First-principles data

EuNiZnAl2 (space group Fmm2) was studied in PBEsol, where its calculated band gap equals 0.00 eV. In experiments on Mg2Si (Fm-3m), the formation enthalpy is -67 kJ/mol. Within vdW-DF3-opt1, tetragonal dimagnesium silicide (Mg2Si) (space group P4/nmm) is found to have an E_f of -0.09 eV per atom. hexagonal LaPt2Ag3 (space group P6/mmm) was studied in PBEsol, where its B0 equals 132 GPa. SeO2 (space group P42/mbc) (-3% biaxial strain in the (001) plane) was studied in HISS, where its calculated smallest valence-to-conduction band gap at the same k-point equals 6.021 eV. PNO (space group P-4) was studied in r²SCAN, where its volume equals 12.4 Å^3/atom. Within PBEsol, hexagonal Ti2NAs (space group P6_3/mmc) is found to have a lowest zone-centre optic mode frequency (negative when imaginary) of 128.8 cm^-1, a 300 K lattice-scattering resistivity in the basal plane of 24.43 μΩ-cm, a c-axis electron-phonon resistivity at 300 K of 23.30 μΩ-cm, an electron-phonon mass enhancement parameter λ of 0.256 and an average distance an electron travels between collisions at 300 K of 9.610 nm. Within MACE-MPA-0 (machine-learned potential), Ni3SnN (space group Pm-3m) (+1.5% biaxial strain in the (111) plane) is found to have an E_strained − E_unstrained of 2.536 meV per atom and an average of the two in-plane principal stresses (tension taken as positive) of 2.308 GPa. Within r²SCAN, GeSnO4 (space group P2/c) is found to have an isotropic shear modulus μ (Hill approximation) of 114.0 GPa, an E_VRH of 293.0 GPa, a Poisson's ratio (Voigt–Reuss–Hill average) of 0.286, a polycrystalline P-wave velocity of 7.506 km/s and a shear sound speed (polycrystalline) of 4.112 km/s. Within HISS, monoclinic InGa2Te2Se (space group Cm) is found to have a calculated band gap of 1.84 eV. tetragonal Hf2AgIn (space group P4/mmm) was studied in LDA, where its volume equals 19.1 Å^3/atom. rhombohedral ordered PbSe0.8Te0.2 (space group R-3m) (at 2 gigapascals) was studied in HSE06, where its calculated smallest valence-to-conduction band gap at the same k-point equals 0.727 eV. Within PET-MAD-S 1.6 (machine-learned potential), Ti2VWN2 (space group P4mm) is found to have an E_f of -0.60 eV per atom. tetragonal Ca3PN3 (space group P4/mmm) was studied in HSE06, where its B0 equals 75 GPa. Within r²SCAN, tetragonal La2InNiB2N2 (space group P-4m2) is found to have a D_calc of 7.115 g/cm3, a mean NN distance of 1.948 Å, an a of 3.779 Å, a c-axis lattice parameter of 8.186 Å and an avg. NN distance at the In site (4 neighbors) of 2.394 Å. Within r²SCAN, rhombohedral ordered InP0.8Sb0.2 (space group R3m) is found to have a lowest zone-centre optic mode frequency (negative when imaginary) of 30.46 cm^-1. orthorhombic Eu2Pd3 (space group Immm) was studied in PBEsol, where its D_calc equals 9.761 g/cm3, its mean NN distance equals 2.771 Å, its a equals 4.535 Å, its length of lattice vector b equals 5.512 Å, its c-axis lattice parameter equals 8.482 Å and its avg. NN distance at the Eu site (15 neighbors) equals 3.313 Å. Measurements on WO3 (phase not stated) find a band gap of 2.8 eV (indirect, approximate). tetragonal WO3 (space group P4/ncc) was studied in TASK, where its calculated band gap equals 1.95 eV. Within GFN1-xTB (tight binding), trigonal SnGe7Si4 (space group P3m1) is found to have a lowest zone-centre optic mode frequency (negative when imaginary) of 26.90 cm^-1. Within HSE03, hexagonal zirconium(II) oxide (under +5.4% shear between [0001] and [1-100]) is found to have a lowest zone-centre optic mode frequency (negative when imaginary) of 190.8 cm^-1. tetragonal lanthanum monosilicate (La2SiO5) (space group I4_1/amd) was studied in r²SCAN, where its E_f equals -3.31 eV per atom. Within r²SCAN, monoclinic Ca2LaTaO6 (space group P2_1/c) is found to have a volume of 13.9 Å^3/atom. orthorhombic ZrCu2Si2 (space group Fmmm) was studied in MACE-MPA-0 (machine-learned potential), where its volume equals 14.4 Å^3/atom. trigonal ordered AlAs0.5Sb0.5 (space group P3m1) was studied in mBJ, where its orientationally averaged effective hole mass (harmonic average) equals 0.292 m0. orthorhombic ordered Sn0.25Si0.75 (space group Cmcm) (-2.25% biaxial strain parallel to (100), zero out-of-plane strain) was studied in GFN1-xTB (tight binding), where its E_strained − E_unstrained equals 12.31 meV per atom and its average of the two in-plane principal stresses (tension taken as positive) equals -3.774 GPa.